{"compound": "Ti4Ru5Al", "space_group": "P4/mmm", "system": "(101) surface, 11.9 Å film", "method": "vdW-DF3-opt1", "computed bandgap energy [eV]": 0.00}
{"compound": "IrTiGe(11-20) surface", "space_group": "P-6m2", "system": "thickness t = 4.2 Å", "measured": "bulk IrTiGe (Pnma): band gap = 0 eV (a metal, no gap)", "method": "HSEsol", "computed bandgap energy [eV]": 0.00}
{"compound": "AuCuO2(10-10) surface", "space_group": "P63/mmc", "system": "thickness t = 5.2 Å", "method": "HISS", "computed bandgap energy [eV]": 0.00}
{"compound": "Al4PtRh2", "space_group": "C2/m", "method": "TM", "computed bandgap energy [eV]": 0.00}
{"compound": "Ag2LiCsBr4", "space_group": "I222", "method": "r2SCAN+D3(BJ)", "computed bandgap energy [eV]": 2.62}
{"compound": "Zn6Au2Ca3Sr", "space_group": "Pm", "method": "DFT (LDA)", "computed bandgap energy [eV]": 0.00}
{"compound": "GaPd2MgSr(1 0 0) surface", "space_group": "I-4m2", "system": "thickness t = 4.2 Å", "method": "mBEEF", "computed bandgap energy [eV]": 0.00}
{"compound": "Sr2Pd2Bi3", "space_group": "C2/m", "system": "(100) surface, 10.6 Å film", "method": "hybrid DFT (HSE06)", "computed bandgap energy [eV]": 0.00}
{"compound": "Mn3MoTi2", "system": "(110) surface slab, ~8 Å thick, outermost Mn replaced by Co", "method": "HISS", "computed bandgap energy [eV]": 0.00}
{"compound": "InFeCo2", "space_group": "Immm", "method": "hybrid DFT (HSE06)", "computed bandgap energy [eV]": 0.00}
{"compound": "Ba2Li4AsP3", "space_group": "Amm2", "method": "DFT (PBEsol)", "remark": "doubtful: the gap is so narrow that the bands may be crossed or inverted", "computed bandgap energy [eV]": 0.10}
{"compound": "Mg2ZnO3", "space_group": "Cmc21", "method": "hybrid DFT (HSE06)", "computed bandgap energy [eV]": 4.27}
{"compound": "Zn12Co2IrRu", "space_group": "Fmm2", "method": "DFT (r2SCAN)", "computed bandgap energy [eV]": 0.00}
{"compound": "Sn2Ag2Ba(1 0 0) surface", "space_group": "I4/mmm", "system": "thickness t = 9.6 Å", "method": "DFT (PBEsol)", "computed bandgap energy [eV]": 0.00}
{"compound": "NiIr7Ge4", "space_group": "C2/m", "method": "hybrid DFT (HSE06)", "computed bandgap energy [eV]": 0.00}
{"compound": "Cu3Pt6WMo2", "space_group": "Cmmm", "method": "r2SCAN+rVV10", "computed bandgap energy [eV]": 0.00}
{"compound": "Mg4Pb4Te3SSe4", "space_group": "P1", "method": "hybrid DFT (HSE06)", "computed bandgap energy [eV]": 1.12}
{"compound": "Cd3MgTeSe3", "space_group": "P1", "method": "HSE12", "computed bandgap energy [eV]": 1.89}
{"compound": "GaNiAg2F8(0 1 0) surface", "space_group": "Cmmm", "system": "thickness t = 3.7 Å", "method": "hybrid DFT (HSE06)", "remark": "doubtful", "computed bandgap energy [eV]": 0.26}
{"compound": "MgZrNi2Bi2", "space_group": "I-42d", "system": "(110) surface, 6.6 Å film", "method": "DFT (r2SCAN)", "computed bandgap energy [eV]": 0.00}
{"compound": "Z-phase CrNbN(1 1 0) surface", "system": "thickness t = 8.5 Å", "method": "DFT (r2SCAN)", "computed bandgap energy [eV]": 0.00}
{"compound": "W2RuNi2Si4", "space_group": "P3m1", "method": "DFT (r2SCAN)", "computed bandgap energy [eV]": 0.00}
{"compound": "rock-salt CdTe", "space_group": "Fm-3m", "measured": "CdTe (cubic, F-43m): band gap = 1.44 eV (direct)", "method": "hybrid DFT (HSE06)", "computed bandgap energy [eV]": 0.00}
{"compound": "TeAsCl", "space_group": "P63mc", "system": "ultrathin sheet, 2-layer stack", "method": "HISS", "computed bandgap energy [eV]": 0.83}
{"compound": "NbB4", "space_group": "C2/m", "method": "DFT (PBEsol)", "computed bandgap energy [eV]": 0.00}
{"compound": "Mn2Ge", "space_group": "I4/mmm", "method": "DFT (r2SCAN)", "computed bandgap energy [eV]": 0.00}
{"compound": "MnMg13(0 1 0) surface", "space_group": "C2/m", "system": "thickness t = 8.7 Å", "method": "PBEsol+DMFT", "remark": "not the ground state", "computed bandgap energy [eV]": 0.00}
{"compound": "Co2DySi2", "space_group": "I4/mmm", "method": "PBEsol+DMFT", "remark": "4f levels left out", "computed bandgap energy [eV]": 0.00}
{"compound": "IrZrScMg(1 1 0) surface", "space_group": "F-43m", "system": "thickness t = 14.1 Å", "method": "DFT (r2SCAN)", "computed bandgap energy [eV]": 0.00}
{"compound": "CoMo2Nb2Ti", "space_group": "I4/mmm", "method": "hybrid DFT (HSE06)", "computed bandgap energy [eV]": 0.00}
{"compound": "ZnSr2Ba2", "system": "(001) surface slab, ~13 Å thick, indexed on the ordered crystal's axes, outermost Sr replaced by Eu", "method": "PBEsol+U+SOC", "computed bandgap energy [eV]": 0.00}
{"compound": "Ni5VP", "space_group": "P4/mmm", "method": "hybrid DFT (HSE06)", "computed bandgap energy [eV]": 0.00}